How well do first-principles methods describe Li2AgSn (Fm-3m)?

Lattice constant a. Experiment gives 6.565 Å (diffraction). Calculations give 6.467 Å with DFT-r2SCAN, 6.538 Å with DFT-PBE, 6.429 Å with DFT-PBEsol and 6.307 Å with DFT (LDA).

Volume. Experiment gives 17.68 Å³/atom (diffraction). Calculations give 17.6 Å³/atom with rev-vdW-DF2, 15.63 Å³/atom with DFT (LDA), 18.15 Å³/atom with RPBE, 17.09 Å³/atom with DFT-HSE06, 16.61 Å³/atom with DFT-PBEsol, 17.25 Å³/atom with MACE-MPA-0 (machine-learned potential), 17.21 Å³/atom with r²SCAN-L, 16.75 Å³/atom with SCAN, 17.05 Å³/atom with PET-MAD-S 1.6 (machine-learned potential), 17.04 Å³/atom with DFT-r2SCAN, 17.39 Å³/atom with DFT-PBE, 17.36 Å³/atom with PET-OMat-S (machine-learned potential), 16.41 Å³/atom with PET-OMAD-S (machine-learned potential) and 17.75 Å³/atom with rVV10.